{"formula": "K2Na2ThO4", "sg": "C2/m", "case": "Rb substituting for K, 1 in 6", "xc": "SevenNet-l3i5+D3(BJ) (machine-learned potential)", "substitution energy [eV]": 0.20}
{"formula": "ordered Cd0.25Hg0.75Te", "sg": "I-42m, tetragonal", "xc": "HSE06", "formation energy [eV/atom]": -0.35}
{"formula": "IrIn2O6", "sg": "Pnnm", "case": "(001) surface, 13.1 Å film", "xc": "TASK", "work function [eV]": 4.67}
{"formula": "CdSnBi2 (110) surface", "sg": "I-42d, tetragonal", "case": "7.1 Å thick layer", "xc": "r2SCAN+SOC", "remark": "doubtful: it includes the strain energy of another functional's geometry", "surface energy [J/m2]": 0.33}
{"formula": "PdAuBi6", "sg": "R-3", "xc": "PET-OMAD-S (machine-learned potential)", "formation energy [eV/atom]": -0.07}
{"formula": "Mg2Sc2Ag3 (10-11) surface", "sg": "R-3m, rhombohedral", "case": "8.1 Å thick layer", "xc": "BLYP", "work function [eV]": 2.64}
{"formula": "Fe5Co2Ni", "sg": "Pm, monoclinic", "case": "neutral V_Co center (8-fold site), 32-atom supercell, elemental reference states", "xc": "PET-OMat-S (machine-learned potential)", "formation energy [eV]": 1.80}
{"formula": "Li2BaSrP2", "sg": "C2/m, monoclinic", "xc": "DD-PBE0", "theoretical band gap [eV]": 1.51}
{"formula": "SrCoZnP", "sg": "P4/nmm, tetragonal", "xc": "HSE06", "magnetic moment [μB/atom]": 0.13}
{"formula": "ScTiO (110) surface", "sg": "P4/nmm, tetragonal", "case": "4.4 Å thick layer", "xc": "HSE06", "remark": "doubtful: it includes the strain energy of another functional's geometry", "surface energy [J/m2]": 1.32}
{"formula": "Sc2GaAlO6", "sg": "R-3", "xc": "PBEsol", "elastic constant C33 [GPa]": 211.8, "elastic constant C44 [GPa]": 72.94, "highest zone-centre vibration of the computed cell [cm⁻¹]": 689.2, "Poisson's ratio (Hill average)": 0.275, "longitudinal speed of sound in a polycrystal [km/s]": 7.772, "transverse speed of sound in a polycrystal [km/s]": 4.332}
{"formula": "SnTe5", "sg": "Cmcm, orthorhombic", "xc": "BEEF-vdW", "density of states within about 0.4 eV of the Fermi level [states/eV per atom]": 0.648}
{"formula": "CsKAcBiTe4", "sg": "P2/m, monoclinic", "xc": "BEEF-vdW", "transverse speed of sound in a polycrystal [km/s]": 1.545, "elastic Debye temperature [K]": 145.1}
{"formula": "TiTaAl4", "sg": "I-4m2, tetragonal", "case": "neutral V_Al center (next to 8 Al and 4 Ta), 24-atom host supercell", "xc": "PBEsol", "density of states within about 0.4 eV of the Fermi level [states/eV per atom]": 0.488}
{"formula": "K4PdAs2 (11-20) surface", "sg": "R-3m, rhombohedral", "case": "8.3 Å thick layer", "xc": "PET-OMAD-S (machine-learned potential)", "surface energy [J/m2]": 0.27}
{"formula": "Co5Pd (10-10) surface", "sg": "P-3m1, trigonal", "case": "4.4 Å thick layer", "xc": "HSE06", "remark": "doubtful: the cells may be in different spin or electronic states, so their differences needn't come from the stated change", "work function [eV]": 4.37}
{"formula": "La2AuZnSi2", "sg": "P-6m2, hexagonal", "case": "Y_La center, 1 of 8 replaced", "xc": "r2SCAN+SOC", "substitution energy [eV]": 0.15}
{"formula": "TaW3GeSi7", "sg": "P4mm", "xc": "SevenNet-l3i5 (machine-learned potential)", "formation energy [eV/atom]": -0.31}
{"formula": "Co3NiSiGe (100) surface", "sg": "Pmn2_1, orthorhombic", "case": "7.4 Å thick layer", "xc": "SOGGA", "magnetic moment [μB/atom]": 0.39}
{"formula": "ZrAg2In (110) surface", "sg": "P4mm, tetragonal", "case": "9.0 Å thick layer", "xc": "r2SCAN", "mean distance to the nearest neighbour [Å]": 2.863, "distance between the film's outermost nuclei [Å]": 7.197, "shortest distance between two atoms [Å]": 2.814}
{"formula": "Heusler TiNi2Ga", "xc": "r2SCAN", "volume [Å³/atom]": 12.4, "observed": "volume 12.71 Å³/atom (diffraction)"}
{"formula": "Hf3NbMn8", "sg": "R3m, rhombohedral", "case": "neutral V_Mn center (site 3 of 4), 36-atom host supercell", "xc": "PBEsol", "mean outward shift of the defect site's first shell of neighbours [Å]": -0.040, "largest shift of a host atom [Å]": 0.058}
{"formula": "La2Pd5Zn2", "sg": "P4/mmm, tetragonal", "case": "neutral V_Zn center, 36-atom supercell, elemental reference states", "xc": "r2SCAN+SOC", "remark": "doubtful: it includes the strain energy of another functional's geometry", "formation energy [eV]": 1.21}
{"formula": "Sc5SiTe4", "sg": "I4/m, tetragonal", "xc": "HSE06", "density of states within about 0.4 eV of the Fermi level [states/eV per atom]": 0.419}